compound; space group; system; method; remark; maximum zone-center phonon frequency (no LO-TO splitting) [cm-1]; expt.
TiGe2; I4/mmm, no. 139; -; SOGGA11; without LO-TO splitting; 181; -
Li2BaCaAs2; P-3m1, no. 164; in the Li2BaCaP2 lattice; HSE06 hybrid DFT; without LO-TO splitting; 432; -
SrAlGaSe4; Ama2, no. 40; -; r2SCAN meta-GGA; without LO-TO splitting; 395; -
cubic ZrAl3; -; at 3 GPa; SevenNet-0 (machine-learned potential); without LO-TO splitting; 284; -
CuAuAg4; C2/m; -; EAM (force field); without LO-TO splitting; 186; -
Cd4Cu; I4/mmm, no. 139; -; r2SCAN meta-GGA; without LO-TO splitting; 151; -
MnRh2Al3; P4/mmm, no. 123; in the MnCo2Al3 lattice; SOGGA; without LO-TO splitting; 463; -
rock-salt BaO; Fm-3m, no. 225; (001)-plane biaxial strain: -1.2%; DFT-LDA; without LO-TO splitting; 138; unstrained BaO (Fm-3m): highest zone-centre phonon 146 cm⁻¹ (infrared TO mode)